Calculated properties

monoclinic C$_{7}$H$_{5}$F$_{2}$NO (space group P2$_{1}$), under an applied pressure of 6 GPa / rVV10 / minimum optical phonon frequency ω$_{min}$ at the Γ point (imaginary modes negative): 82.84 cm⁻¹
rhombohedral cesium mercury phosphide Cs$_{4}$HgP$_{2}$ (space group R-3m) / PET-OMAD-S (machine-learned potential) / minimum optical phonon frequency ω$_{min}$ at the Γ point (imaginary modes negative): 30.04 cm⁻¹
tetragonal Cs$_{2}$N$_{3}$I (space group P4/mbm) / SevenNet-0 (machine-learned potential) / formation enthalpy: -0.7 eV per atom
Sc4O3 (space group I4/mmm) / MACE-MPA-0 (machine-learned potential) / formation enthalpy: -2.6 eV per atom
tetragonal SrNbPO$_{2}$ (space group P4/mmm) / MACE-MPA-0 (machine-learned potential) / arithmetic mean of the Voigt and Reuss shear moduli: 50.70 GPa / Hill-averaged Young's modulus: 132.9 GPa / elastic constant C$_{11}$: 221.1 GPa / elastic constant C$_{12}$: 119.6 GPa / elastic constant C$_{13}$: 45.71 GPa / elastic constant C$_{33}$: 201.1 GPa
orthorhombic N (space group C222$_{1}$), under an applied pressure of 1.5 GPa / MS1 / energy at which optical absorption first reaches 10 per micrometre: 8.567 eV / reflectance (589 nm): 3.416 % / optical constant n at 589 nm: 1.453 / extinction coefficient at 589 nm: 0.000 / optical constant n at 193 nm: 1.604 / extinction coefficient at 193 nm: 0.000; vs measured: N2 (solid) at ambient pressure: refractive index 1.22 (at 488 nm, 60 K)
monoclinic GeOTe (space group P2$_{1}$/m) / rev-vdW-DF2 / formation enthalpy: -0.6 eV per atom
cubic Au-Pb-Bi compound AuPbBi (space group F-43m) / MACE-MPA-0 (machine-learned potential) / Debye temperature from elastic constants: 99.77 K
β-Cr2N (space group P-31m), -1.6% uniaxial strain along [0001] / optB86b-vdW / electronic DOS in a window of about ±0.2 eV centered on the Fermi energy: 1.037 states/eV per atom
In4Ga2AlP7 (space group R3m), +0.5% uniaxial strain along [1-100] / r2SCAN meta-GGA / calculated E$_{gap}$: 1.1 eV
trigonal Pb$_{5}$CdSe$_{3}$Te$_{3}$ (space group P3m1), -4.5% biaxial strain in (11-20), no Poisson relaxation / GFN1-xTB (tight binding) / strain energy: 71.13 meV per atom / mean biaxial stress (tension positive): -10.13 GPa
MgYNi2 (space group P63/mmc) / MACE-MPA-0 (machine-learned potential) / minimum optical phonon frequency ω$_{min}$ at the Γ point (imaginary modes negative): 82.87 cm⁻¹
orthorhombic C$_{2}$Cl$_{3}$N (space group Cmc2$_{1}$), under an applied pressure of 3 GPa / r2SCAN meta-GGA / directional harmonic mean hole mass ⟨1/m$_{h}$*⟩⁻¹: 1.819 m0
rhombohedral ordered Si$_{0.4}$Ge$_{0.6}$ (space group R3m), under an applied pressure of 4.5 GPa / HSE06 hybrid DFT / calculated E$_{gap}$: 1.0 eV; vs measured: Si0.4Ge0.6 (alloy, amorphous): optical gap 1.41 eV (film, hydrogenated alloy)
In2GaSe2S (space group P3m1), at 1 GPa / HLE17 (remark: doubtful: the cell may not be fully relaxed) / calculated E$_{gap}$: 1.1 eV
orthorhombic sodium cadmium bromide Na$_{2}$CdBr$_{4}$ (space group Cmmm), under uniaxial strain of -2.25% in the [001] direction, other dimensions fixed / r2SCAN meta-GGA / energy at which optical absorption first reaches 10 per micrometre: 4.757 eV / reflectance (589 nm): 9.116 % / optical constant n at 589 nm: 1.865 / extinction coefficient at 589 nm: 0.000 / optical constant n at 193 nm: 2.315 / extinction coefficient at 193 nm: 0.398
monoclinic CI$_{2}$OS (space group P2$_{1}$/c) / rVV10 / bulk modulus K: 10 GPa
Ag4Pb (space group R-3m) / AM05 / electronic DOS in a window of about ±0.2 eV centered on the Fermi energy: 0.280 states/eV per atom
monoclinic Ni-Ag-Sn compound Ni$_{2}$AgSn$_{6}$ (space group C2/m) / DFT (PBEsol) / electronic DOS in a window of about ±0.2 eV centered on the Fermi energy: 0.425 states/eV per atom
hexagonal vanadium cobalt boride VCo$_{3}$B$_{2}$ (space group P6/mmm) / HSE12s (remark: doubtful: it relaxed to a cell whose proportions differ from the given one's by over 8%) / cell volume per atom: 9 A^3/atom
rhombohedral COS (space group R3m) / G0W0+BSE / ground-state direct-exciton binding energy: 4.196 eV / energy of the first bright exciton: 7.616 eV / refractive index at λ = 589 nm from the Bethe–Salpeter equation: 1.579; vs measured: COS (R3m): refractive index 1.574 (film, at 670 nm, 50 K, two-angle laser interferometry)
Ag2GeS3 (space group Cm) / DFT (PBEsol) / electronic DOS in a window of about ±0.4 eV centered on the Fermi energy: 0.400 states/eV per atom / ΔE relative to the Imm2 configuration: 99.73 meV per atom
monoclinic barium yttrium zirconium oxide Ba$_{2}$YZrO$_{6}$ (space group C2/m), under an applied pressure of 10 GPa / DFT (PBEsol) / cell volume per atom: 14 A^3/atom
tetragonal Pt-Pd-Ni compound PtPd$_{3}$Ni$_{4}$ (space group I4/mmm), +3% biaxial strain in (001), no Poisson relaxation / EAM (force field) / strain energy: 23.73 meV per atom / mean biaxial stress (tension positive): 9.092 GPa